Computed values

## orthorhombic RbSc$_2$F$_7$ (Cmmm)
r2SCAN+D3(BJ)-ATM results
lowest zone-centre optic mode frequency (negative when imaginary): 70.91 1/cm
⟨ε$_∞$⟩: 2.348
zero-frequency electronic refractive index (directional average): 1.532

## Fe2AlSi2 (P-3m1)
OFR2 results
density of states within about 0.2 eV of the Fermi energy: 0.889 states/eV per atom

## tetragonal ScAlN$_2$ (P4/nmm), under 3 GPa
HSE results
theoretical bandgap: 1.3 eV

## orthorhombic InAl$_4$N$_5$ (Imm2)
PBEsol0 results
theoretical direct band gap: 4.124 eV
experimental value: Al0.8In0.2N (alloy, P63mc): band gap 4.24 eV (film, along c, 300 K, spectroscopic ellipsometry)